DFT (r2SCAN) gives Sc$_4$InSeS$_2$ in P2/m a θ$_D$ from elastic constants of 394.2 K. DFT-PBEsol gives InGa$_3$As$_3$Sb in P3m1 a cell length a of 4.152 angstrom, a unit cell dimension c of 13.69 angstrom, a crystallographic density D$_x$ of 5.446 g/cm3 and a mean nearest-neighbour distance of 2.506 angstrom. DFT-PBEsol predicts that Mg$_4$Zn$_2$S$_3$Te$_3$ in P3m1 (lattice fixed to that of Cd$_4$Zn$_2$S$_3$Te$_3$) has a computed band gap of 1.3 eV. DFT-PBEsol gives PdNiInSn in P4mm (on the lattice of PdNiInBi) a N(E) within ~0.2 eV of E$_F$ of 0.406 states/eV per atom and an average Fermi velocity of 6.488 10⁵ m/s. DFT (r2SCAN) predicts that the Np-Pd-Al compound NpPd$_5$Al$_2$ in I4/mmm (remark: not the ground state) has a computed band gap of 0.0 eV. In experiments on it, the band gap is 0 eV (a metal, no gap). HSEsol predicts that the Pt-Mg-Ga compound Pt$_4$MgGa$_5$ in Cm (+1% [001] uniaxial strain) has a cell volume per atom of 16 Å3/atom. DFT-PBEsol gives the Rh-Cu-Ga compound Rh$_5$CuGa$_4$ in P4/mmm (lattice fixed to that of Co$_5$CuGa$_4$) a mean nearest-neighbour distance of 2.440 angstrom and a mean first-shell distance at the Rh site of 2.550 angstrom. DFT (r2SCAN) gives WPO$_4$F in C2/c ((001) in-plane biaxial strain of +2%) a (001) out-of-plane strain of -1.297 %. PET-OMat-S+D3(BJ) (machine-learned potential) gives the lutetium silver selenide LuAgSe$_2$ in P$\bar{4}$2$_1$m (remark: without LO-TO splitting) a highest-frequency Γ mode without LO–TO splitting of 202 cm^-1. SCAN+rVV10 gives MgAg$_2$TeSe$_4$ in Imma (62% unlike-species pairs, Imma ordering) (remark: doubtful: it includes the strain energy of another functional's geometry) an energy relative to the Imma ordering with 46% unlike pairs of 9.127 meV per atom. DFT (r2SCAN) predicts that the Co-Cu-Al compound CoCu$_4$Al$_2$ in I4mm has a cell volume per atom of 13 Å3/atom. DFT (r2SCAN) predicts that the Ni-Au-Cu-In compound NiAuCu$_3$In in P$\bar{6}$m2 has a ΔE$_f$ of 0.0 eV/atom. MACE-MPA-0 (machine-learned potential) predicts that the zinc lead selenide ZnPb$_4$Se$_5$ in R$\bar{3}$m (remark: without LO-TO splitting) has a highest-frequency Γ mode without LO–TO splitting of 165 cm^-1. DFT (LDA) gives MgHfO3 in P4mm an effective mass of electrons of 0.40 mₑ. SevenNet-l3i5 (machine-learned potential) gives the Co-Pt-Pd compound Co$_2$PtPd in P4/mmm a cell volume per atom of 14 Å3/atom. SevenNet-0 (machine-learned potential) predicts that In$_6$N$_4$PAs in P3m1 has a Hill shear modulus of 9.30 GPa, an aggregate Young's modulus Y (VRH) of 26.83 GPa, a c$_{11}$ of 112.3 GPa, a c$_{12}$ of 66.87 GPa, a c$_{13}$ of 59.10 GPa and a c$_{33}$ of 113.9 GPa. DFT-PBEsol predicts that the magnesium gold antimonide MgAuSb in F$\bar{4}$3m ((001) in-plane biaxial strain of -1%) has a min. optical phonon freq. at Γ (imag. as negative) of 125.7 cm^-1. hybrid DFT (HSE06) gives CaFeIrGe2 in I-4m2 (-0.75% biaxial strain in the (100) plane) a magnetic moment of 0.6 Bohr magnetons per atom. DFT (LDA) predicts that C$_5$FeO$_5$ in C2/c ((001)-plane biaxial strain: +2%, cell clamped out of plane) (remark: doubtful) has a hole eff. mass (directional harmonic avg.) of 7.518 mₑ. N12 gives Sr2AgBi in Fm-3m a θ$_D$ from elastic constants of 195.9 K. DFT (r2SCAN) gives the gallium aluminum antimonide Ga$_4$AlSb$_5$ in Cm ((11$\bar{2}$0) in-plane biaxial strain of +1.6%) a strain energy per atom of 5.139 meV per atom and a ⟨σ$_∥$⟩ (tension positive) of 1.808 GPa. DFT-PBEsol predicts that Cu$_2$SnSe$_2$Te in Imm2 has a cell volume per atom of 24 Å3/atom. DFT (r2SCAN) predicts that K3Mg2F7 in I4/mmm (-3% biaxial strain in the (001) plane) has a cell length a of 3.841 angstrom, a unit cell dimension c of 21.43 angstrom, a crystallographic density D$_x$ of 3.139 g/cm3, a mean nearest-neighbour distance of 2.134 angstrom, a minimum first-shell distance around K of 2.651 angstrom and a maximum first-shell K–neighbour separation r$_{max}$ of 2.789 angstrom. DFT-PBEsol predicts that Nb$_2$GeO$_6$ in C2/c (lattice fixed to that of Nb$_2$SnO$_6$) has an effective mass of electrons of 1.29 mₑ.